First-principles data

Ti2N2O [I4/mmm] by GGA-PBE → theoretical density 3.247 g/cm3, average nearest-neighbor distance 1.894 Å, unit-cell parameter a 3.785 Å, cell parameter along the c axis 9.975 Å, average distance from the Ti site to its 4 nearest neighbors 1.962 Å
ZrSn2S5Se [P3m1] by r²SCAN → calculated E_g (direct) 1.502 eV
Fe2Co2PtNi [P4mm] by EAM (force field) → C44 123.1 GPa
CuPt-ordered GaAlAs2, uniaxial [0001] strain of -1.5% by GGA-PBEsol → unit-cell parameter a 4.035 Å, cell parameter along the c axis 19.40 Å, theoretical density 4.489 g/cm3, average nearest-neighbor distance 2.446 Å, distance from aluminum to the closest atom in its first coordination shell 2.442 Å, d_max from Al to its first coordination shell 2.455 Å
Bi3PO7 [P-1] by GGA-PBE → electron effective mass m* 0.67 m_0
Mg2SnGeO6 [R3], P = 2 GPa by SevenNet-0 (machine-learned potential) → lowest zone-center optical phonon frequency (negative if imaginary) 160.9 cm^-1
beta-Sn3N4 [P63/m] by GGA-PBEsol → mean atomic volume 16.6 A^3/atom
HfPtSe4 [P2/m], at 8 GPa by PBE+D3(BJ) → mean atomic volume 19.5 A^3/atom
HfWC2 [Pmm2] by r²SCAN → ΔE_f -0.13 eV/atom
YIn2GaO6 [R3] by MACE-MPA-0+D3(BJ) (machine-learned potential) → K_0 154 GPa
strontium chloride [Pnnm] by WC (remark: without LO-TO splitting) → ω_max(Γ) 228 cm^-1
bismuth sodium titanate [R3] by GGA-PBEsol → static dielectric constant ε_0 71.7 [experimental value: Bi0.5Na0.5TiO3 (alloy, rhombohedral perovskite, R3c): static permittivity 525 (ceramic, at 1 MHz)]
PdPtSi2 [Pmc2_1] by SevenNet-l3i5 (machine-learned potential) → mean atomic volume 15.3 A^3/atom
SnWO5 [Pm], P = 15 GPa by WC → mean atomic volume 12.2 A^3/atom
InGaO3 [P6_3/mmc] by GGA-PBEsol → mean atomic volume 11.5 A^3/atom [experimental value: volume 11.42 Å³/atom (diffraction)]
BaAlSiH [P3m1], +1% (0001) biaxial strain by LDA (VWN) → direction-averaged hole mass m_h (harmonic mean) 0.622 m_0
Cs2MnTe2 [Ibam], -3% uniaxial strain along [010] by r²SCAN → d_max from Mn to its first coordination shell 2.780 Å, mean strain normal to the load axis 0.734 %
Si9Ge3N16 [P1] by PET-OMat-S (machine-learned potential) → K_0 202 GPa
W5Co [Cmmm], P = 7.5 GPa by RPBE → mean atomic volume 15.3 A^3/atom
lithium hydrogen sulfide [Pmc2_1] by r²SCAN → theoretical density 1.422 g/cm3, average nearest-neighbor distance 1.721 Å, unit-cell parameter a 6.087 Å, lattice constant b 3.917 Å, cell parameter along the c axis 7.839 Å, shortest Li nearest-neighbor distance 2.479 Å [experimental value: a = 6.149, b = 3.938, c = 7.834 Å (diffraction, on the paper's own axes); LiHS (P42/mmc): density 1.38 g/cm³]
MoPtNi [Imm2] by PET-OMat-S (machine-learned potential) → VRH shear modulus G 103.4 GPa, modulus of elasticity (Hill average) 271.9 GPa, Poisson's ratio (Voigt–Reuss–Hill average) 0.314, speed of sound (longitudinal, polycrystalline) 5.240 km/s, polycrystalline transverse sound velocity 2.727 km/s, Debye temperature from elastic constants 377.7 K
TaW2ReSe8 [Pmm2], uniaxial [001] strain of -1.6% by PBE+D3(BJ) → d_max from Se to its first coordination shell 2.567 Å, mean strain normal to the load axis 0.265 %
VP [Fm-3m] by r²SCAN (remark: doubtful) → ΔE_f -0.53 eV/atom [experimental value: VP (P63/mmc): formation enthalpy -255.2 kJ/mol, or -1.322 eV/atom (298 K)]
Nb3V3As2 [R32] by r²SCAN (remark: doubtful: it includes the strain energy of another functional's geometry) → ΔE_f -0.42 eV/atom